Compound & Symmetry & Case & Theory & Calculated Eg^dir [eV] & lab value \\
\hline
GaAlS3 & Pnma & (010) surface, 5.3 Å film & HSE06 & 3.327 & - \\
Cd4ZnS4Se(11-20) & No. 160 & 4.1 Å thick layer & r²SCAN & 2.525 & - \\
K3NbO2S2(110) & No. 42 & 10.3 Å thick layer & HISS & 4.125 & - \\
Cu2SiS3(110) & No. 36 & 5.4 Å thick layer & HISS & 2.873 & bulk Cu2SiS3 (Cc): band gap = 2.56 eV (powder) \\
InGaNAs(11-20) & No. 160 & 3.7 Å thick layer & PBEsol & 1.517 & - \\
HfSn2GeO8(001) & No. 71 & 10.0 Å thick layer & HSE06 & 2.635 & - \\
SrLa2S2F4 & No. 139 & - & HISS & 3.134 & - \\
perovskite bismuth indate(010) & No. 33 & 5.6 Å thick layer & HSE06 & 4.045 & - \\